Simulation summary

| crystal | symmetry | system | measured | functional | atomic volume [Å³/atom] |
|---|---|---|---|---|---|
| ordered Ga0.25Al0.75N | Pm, monoclinic | - | - | GGA-PBEsol | 10.7 |
| TiGeO4 | P-4m2, tetragonal | under 2 GPa | - | SevenNet-0 (machine-learned potential) | 10.2 |
| ordered WS1.5Se0.5 | Imm2, orthorhombic | - | - | r²SCAN+D3(BJ) | 18.6 |
| K2LiOs2O6 | R-3, rhombohedral | -0.8% strain applied along the [0001] axis | - | SevenNet-l3i5 (machine-learned potential) | 14.1 |
| gold | Im-3m, cubic | - | Au (Fm-3m): volume = 16.96 Å³/atom (diffraction) | GGA-PBE | 18.0 |
| HfZrCN | R3m, rhombohedral | -0.8% equibiaxial strain in (0001) | - | MACE-MPA-0 (machine-learned potential) | 12.1 |
| rhenium trioxide | P6_322, hexagonal | -3% equibiaxial strain in (0001) | unstrained ReO3 (Pm-3m): volume = 13.02 Å³/atom (diffraction) | RPBE | 11.5 |
| ordered Ta0.5Nb0.5W | Pmmm, orthorhombic | - | - | WC | 16.6 |
| HgRuAs2 | R3m, rhombohedral | - | - | GGA-PBEsol | 23.2 |
| LaAuTi2O6 | P4/mmm, tetragonal | - | - | r²SCAN+D3(BJ) | 11.7 |
| Ti3NbSi8 | Cm, monoclinic | - | - | GGA-PBEsol | 14.1 |
| Ir2GaPb | P-6m2, hexagonal | - | - | GGA-PBEsol | 18.5 |
| ordered Zn0.5Hg0.5S0.5Se0.5 | Pmm2, orthorhombic | - | - | revPBE | 25.8 |
| carbon dioxide | P6_222, hexagonal | under 9 GPa | CO2 (Pa-3) at ambient pressure: volume = 14.82 Å³/atom (150 K, diffraction) | r²SCAN+D3(BJ)-ATM | 7.7 |
| Pb2ZrSnO6 | I4mm, tetragonal | - | - | r²SCAN | 14.1 |
| WTaSb2 | P-6m2, hexagonal | - | - | MACE-MPA-0 (machine-learned potential) | 20.3 |
| GeAs2S2Te2 | I-4m2, tetragonal | - | - | PET-MAD-S 1.6 (machine-learned potential) | 24.7 |
| W2SSe3 | P3m1 | -1% uniaxial strain along [1-100] | - | vdW-DF-C09 | 19.4 |
| Te2Ta2O9 | Fdd2, orthorhombic | - | Te2Ta2O9 (P21/c): volume = 14.55 Å³/atom (diffraction) | MACE-MPA-0 (machine-learned potential) | 15.4 |
| BaSr2Hf3O9 | P4/mmm, tetragonal | - | - | GGA-PBEsol | 13.9 |
| Ge2Bi2Te5 | R3m, rhombohedral | +1% equibiaxial strain in (0001) | - | rev-vdW-DF2 | 32.2 |
| zinc-blende magnesium telluride | - | - | MgTe (P63mc): volume = 33.00 Å³/atom (diffraction) | PET-OMat-S (machine-learned potential) | 34.5 |
| KLiWCl6 | F-43m, cubic | - | - | WC | 23.9 |
| Nb2MoSi6 | C222, orthorhombic | -1.5% equibiaxial strain in (001) | - | MACE-MPA-0 (machine-learned potential) | 14.0 |